First-principles data

compound & symmetry & case & method & remark & result & experiment \\
\hline
orthorhombic V$_{11}$Mo & Immm, no. 71 & +1.5% uniaxial deformation along [010] & HSE06 & - & near-Fermi-level density of states (DOS, window half-width ≈ 0.4 eV) 1.185 states/eV per atom & - \\
orthorhombic Cr$_2$Pt$_2$AgAu$_3$ & Fmmm, no. 69 & - & r2SCAN & - & longitudinal wave speed c$_L$ in a polycrystal 3.866 km/s; transverse elastic wave velocity in the polycrystal 1.821 km/s; Θ$_D$ (elastic) 241.3 K & - \\
alpha-tetrathiafulvalene (C$_6$H$_4$S$_4$) & - & (001)-plane biaxial strain: +1% & PET-OMAD-S+D3(BJ) (machine-learned potential) & - & E$_{strained}$ − E$_{unstrained}$ 0.214 meV per atom; mean biaxial stress (tension positive) 0.260 GPa & - \\
trigonal Ni$_2$Ag$_2$In$_5$Bi & P3m1, no. 156 & - & LDA & - & heat of formation 0.00 eV/atom & - \\
orthorhombic C$_{10}$H$_6$N$_4$O$_4$ & Fmmm, no. 69 & 1.5 GPa & rVV10 & - & average volume per atom 9.0 Å³/atom & C10H6N4O4 (Fmmm) at ambient pressure: volume = 9.86 Å³/atom (293 K, diffraction) \\
triclinic AlGaP$_2$Te$_4$Se$_4$ & P1, no. 1 & +0.5% uniaxial deformation along [100] & HSE06 & - & longest Se–X distance (X = first-shell neighbor) 2.444 Å; mean strain normal to the load axis -0.125 % & - \\
rhombohedral Ag$_2$F$_3$ & R$\bar{3}$c, no. 167 & initial symmetry R$\bar{3}$c & PBEsol & - & near-Fermi-level density of states (DOS, window half-width ≈ 0.2 eV) 0.467 states/eV per atom & - \\
TiMoReTe6 & P3m1 & - & HSE06 & - & calculated band gap 0.00 eV & - \\
orthorhombic PbSnS$_2$ & Amm2, no. 38 & (001)-plane biaxial strain: -1% & rVV10 & - & electron band mass 0.24 m_e & - \\
Ga2AsTe & P63/mmc & - & PBEsol & - & Hill shear modulus 16.84 GPa; E$_{Hill}$ 46.72 GPa; elastic stiffness coefficient c$_{11}$ 95.42 GPa; elastic stiffness coefficient c$_{12}$ 58.21 GPa; elastic stiffness coefficient c$_{13}$ 50.72 GPa; elastic stiffness coefficient c$_{33}$ 112.4 GPa & - \\
rhombohedral Re$_3$SnS$_4$Te$_4$ & R3m, no. 160 & - & r2SCAN & - & heat of formation -0.35 eV/atom & - \\
Pd2NiSi2 & P3m1 & - & LDA & doubtful: it includes the strain energy of another functional's geometry & heat of formation -0.10 eV/atom & - \\
orthorhombic LiMgFeO$_3$ & Imm2, no. 44 & - & r2SCAN & - & magnetization M 0.00 μB/atom & - \\
monoclinic HfZrGe$_2$O$_8$ & Pm, no. 6 & - & MS2 & - & calculated lowest direct bandgap 4.401 eV & - \\
tetragonal RbCdCl$_2$Br & P4/mmm, no. 123 & - & CAM-B3LYP & - & average volume per atom 30.6 Å³/atom & - \\
tetragonal MgScZn & P4/nmm, no. 129 & - & r2SCAN+rVV10 & - & near-Fermi-level density of states (DOS, window half-width ≈ 0.2 eV) 0.707 states/eV per atom & - \\
tetragonal CoPt$_7$ & I4/mmm, no. 139 & - & AM05 & - & near-Fermi-level density of states (DOS, window half-width ≈ 0.2 eV) 1.396 states/eV per atom; near-E$_F$ spin polarization -22.96 %; maximum atom-resolved spin moment 1.981 μ_B & - \\
TaMoCo5Pt & P4/mmm & - & r2SCAN & - & magnetization M 0.25 μB/atom & - \\
ZnO (zinc oxide) & - & - & r2SCAN & - & m$_h$* (harmonic average over directions) 0.566 m_e & hole mass = 0.59 m_e (wurtzite) \\
trigonal Zr$_2$STe$_3$ & P$\bar{3}$m1, no. 164 & - & sX-LDA & - & calculated band gap 0.00 eV & - \\
B2 CoFe & - & +0.8% uniaxial deformation along [001] & r2SCAN & - & average volume per atom 11.5 Å³/atom & unstrained CoFe (Pm-3m): volume = 11.66 Å³/atom (diffraction) \\
InGa2AuP4 & P-42m & - & PET-OMat-S (machine-learned potential) & - & average volume per atom 22.3 Å³/atom & - \\
CoAg2Cu2 & I4/mmm & +1% biaxial strain in the (001) plane & mTASK & - & magnetization M 0.38 μB/atom & - \\
Co3Cu7 & C2/m & - & PET-OMat-S (machine-learned potential) & - & compression modulus 152 GPa & - \\